crystal; space group; system; method; remark; result; measured
Ru6LaLuGe4; P6/mmm, #191; at a pressure of 3 GPa; r2SCAN; -; cell volume per atom 16.8 Å3/atom; -
Al3Ni2Ho; P6/mmm, #191; -; PBE; -; ΔE_f -0.66 eV atom⁻¹; -
L10 NiFe; P4/mmm; -1.5% biaxial strain in the (001) plane; AM05; -; total magnetic moment per atom 1.58 Bohr magnetons per atom; unstrained Fe0.5Ni0.5 (alloy, Fm-3m): saturation moment per atom = 1.69 μB (experimental value quoted from Swartzendruber et al.)
VTa4N5; P-6m2, #187; biaxial ε_∥ = -1.6%, (0001) plane; MACE-MPA-0 (machine-learned potential); -; cell volume per atom 10.3 Å3/atom; -
Sn3Ge3Si2; P3m1, #156; -; PBE; without LO-TO splitting; top zone-centre optical mode 364 cm⁻¹; -
WMo3; P2/m; +0.75% biaxial strain in the (001) plane; PBEsol; -; "unit-cell edge length a 2.741 Å; unit cell dimension b 4.467 Å; lattice parameter c 5.172 Å; volumetric mass density 12.57 g/cm^3; average nearest-neighbour interatomic distance 2.699 Å; minimum first-shell distance around Mo 2.697 Å"; -
InScO3; R3c, #161; -; r²SCAN+D3(BJ)-ATM; -; calculated VBM–CBM gap 3.54 eV; -
Sn3TiTe8; R-3m, #166; -; PBEsol; -; ΔE_f -0.22 eV atom⁻¹; -